{"formula": "Ti₂CoAl₂Si", "sg": "Cmcm, No. 63", "xc": "r2SCAN", "bulk modulus [GPa]": 148}
{"formula": "α-NaVO₃", "xc": "r2SCAN+U", "calculated least direct gap [eV]": 3.68, "measured": "band gap = 3.1 eV (powder, 295 K, diffuse reflectance)"}
{"formula": "CuCrP₂S₆", "sg": "P2₁/c, No. 14", "xc": "r2SCAN+rVV10", "remark": "the magnetic order is undecided", "largest atomic moment [μB]": 2.76, "magnetisation [T]": 0.00, "lead of parallel spins over the best other order [meV per magnetic atom]": 0.0}
{"formula": "Ca7GdF16", "sg": "P-6m2", "xc": "r2SCAN", "remark": "the magnetic order is undecided", "largest atomic moment [μB]": 6.40, "magnetisation [T]": 0.26, "size of the spin polarisation at Fermi level [%]": 79}